Q: What does LDA give for Pt3Ni3Ge4 (Cm)?
A: The D(E) averaged from about 0.2 eV below to about 0.2 eV above E_F is 0.439 states/eV per atom.

Q: What does rev-vdW-DF2 give for Mo4AuGeC2 (P-6m2)?
A: The D(E) averaged from about 0.2 eV below to about 0.2 eV above E_F is 0.602 states/eV per atom.

Q: What does TASK give for Ba2PtCuZn6 (Fm-3m) (remark: doubtful)?
A: The D(E) averaged from about 0.2 eV below to about 0.2 eV above E_F is 0.542 states/eV per atom.

Task: estimate the GGA-PBEsol result for Sc5C (R-3m) (+3% shear strain between [11-20] and [1-100]).
Answer: D(E) averaged from about 0.2 eV below to about 0.2 eV above E_F 1.362 states/eV per atom, strain energy 2.478 meV per atom and σ_shear 1.272 GPa

Task: estimate the SCAN result for Rh4LiGaGe2 (P4/mmm).
Answer: D(E) averaged from about 0.2 eV below to about 0.2 eV above E_F 0.406 states/eV per atom

Task: estimate the GGA-PBEsol result for UCu2Si2 (P4/nmm) (+1% biaxial strain in the (100) plane).
Answer: D(E) averaged from about 0.2 eV below to about 0.2 eV above E_F 1.558 states/eV per atom, spin polarization around the Fermi energy 79.33 %, largest local magnetic moment (spin contribution) 1.909 Bohr magnetons, strain energy 1.971 meV per atom and mean in-plane normal stress in the tension-positive convention 1.988 GPa
Experiment gives unstrained UCu2Si2 (I4/mmm) an ordered moment of 2 μB (for U, neutron powder diffraction).

Q: What does r²SCAN+SOC give for Zn2InAs2 (I4/mmm)?
A: The D(E) averaged from about 0.2 eV below to about 0.2 eV above E_F is 0.317 states/eV per atom.

Task: estimate the r²SCAN+rVV10 result for SnMoS2Se2 (Pm) (at 4 GPa).
Answer: D(E) averaged from about 0.2 eV below to about 0.2 eV above E_F 0.335 states/eV per atom

Task: estimate the vdW-DF2 result for TiWRu3Al3 (Pmm2).
Answer: D(E) averaged from about 0.2 eV below to about 0.2 eV above E_F 0.747 states/eV per atom

Q: What does WC give for Ag8Ni (I4/mmm)?
A: The D(E) averaged from about 0.2 eV below to about 0.2 eV above E_F is 0.337 states/eV per atom.

Task: estimate the HSEsol result for OsRuFe2P4 (Pm).
Answer: D(E) averaged from about 0.2 eV below to about 0.2 eV above E_F 0.133 states/eV per atom, spin polarization around the Fermi energy -28.40 % and largest local magnetic moment (spin contribution) 1.061 Bohr magnetons

Q: What does GGA-PBEsol give for MnAl6Ge2 (P-62m) (on the lattice of MnAl6Sn2)?
A: The D(E) averaged from about 0.2 eV below to about 0.2 eV above E_F is 0.351 states/eV per atom, the spin polarization around the Fermi energy is 6.94 %, the largest local magnetic moment (spin contribution) is 0.703 Bohr magnetons, the MCA energy (positive for easy-axis anisotropy) is 0.003 meV per atom, the E_MCA/V (easy axis positive) is 0.027 MJ/m³ and the orbital part of the moment on the most strongly magnetic element is 0.003 Bohr magnetons.

Q: What does GGA-PBEsol give for Au2In3Sb2 (Fmm2) (on the lattice of Au2In3Bi2)?
A: The D(E) averaged from about 0.2 eV below to about 0.2 eV above E_F is 0.455 states/eV per atom.

Q: What does r²SCAN give for TiSnTaS6 (P3m1) (-0.5% uniaxial strain along [11-20])?
A: The D(E) averaged from about 0.2 eV below to about 0.2 eV above E_F is 0.300 states/eV per atom.

Task: estimate the rev-vdW-DF2 result for MgHf4N5 (Immm).
Answer: D(E) averaged from about 0.2 eV below to about 0.2 eV above E_F 0.213 states/eV per atom

Q: What does r²SCAN give for Mo2RuCo (P4/mmm)?
A: The D(E) averaged from about 0.2 eV below to about 0.2 eV above E_F is 0.825 states/eV per atom, the average Fermi velocity is 5.277 10⁵ m/s, the Voigt–Reuss–Hill shear modulus is 121.3 GPa, the Young's modulus (Voigt–Reuss–Hill average) is 318.7 GPa, the elastic constant C11 is 368.3 GPa and the elastic constant C12 is 265.1 GPa.